Calculated properties

## HfV2N [P4/nmm], on the lattice of HfTa2N
AM05 results
density of states within about 0.2 eV of the Fermi level: 1.005 states/eV per atom
spin polarisation near the Fermi level: 14.98 %
largest spin moment on one atom: 0.803 μB

## Ru₅Al [P-62m, no. 189], fixed Cu₅Al cell
GGA-PBEsol results
resistivity times mean free path, ρλ (along c): 7.634 10⁻¹⁶ Ω m²

## RbVF3 [Pm-3m]
GGA-PBEsol results
magnetic moment: 0.00 μB/atom

## Si₃Ge₂Sn [P3m1, no. 156]
GGA-PBEsol results
bulk modulus: 71 GPa

## LaGaSe₂ [P2₁, no. 4], under 4 GPa
HSE results
calculated band gap: 1.01 eV

## CoPtSi₄ [P4/mmm, no. 123], under 12 GPa
DFT-LDA results
density of states within about 0.2 eV of the Fermi level: 0.202 states/eV per atom

## LaZrAg2Sb2 [P-3m1]
r2SCAN+SOC results
density of states within about 0.2 eV of the Fermi level: 0.490 states/eV per atom

## Rb₂LiBi [Cmcm, no. 63], (001) in-plane biaxial strain of -1%
HSE results
calculated band gap: 0.83 eV

## YIn₄As₅ [I-4m2, no. 119]
HSE results
calculated smallest direct gap: 0.819 eV

## Rh₆Cu₃SnSi₂ [Immm, no. 71]
GGA-PBEsol results
bulk modulus: 233 GPa

## Au₆TaNbS₈ [P-4m2, no. 115]
r2SCAN-L results
formation energy: -0.38 eV/atom

## NiAuIn [Imma]
SevenNet-0 (machine-learned potential) results
remark: doubtful: it relaxed to a cell whose proportions differ from the given one's by over 8%
volume: 18.4 Å³/atom

## BaCuAlSi₂ [I-4m2, no. 119], [001] axis strained uniaxially by +0.8%
DFT-LDA results
calculated band gap: 0.00 eV

## MgZn2As2 [P-3m1]
GGA-PBEsol results
shear modulus (Hill average): 33.05 GPa
Young's modulus (Hill average): 85.33 GPa
elastic constant C11: 128.1 GPa
elastic constant C12: 52.67 GPa
elastic constant C13: 32.80 GPa
elastic constant C33: 121.7 GPa

## CdHgSTe [R3m, no. 160]
HISS results
calculated smallest direct gap: 0.245 eV

## fluorite-type PtSn2 [Fm-3m]
r2SCAN+rVV10 results
volume: 22.4 Å³/atom
measured: volume 22.25 Å³/atom (diffraction)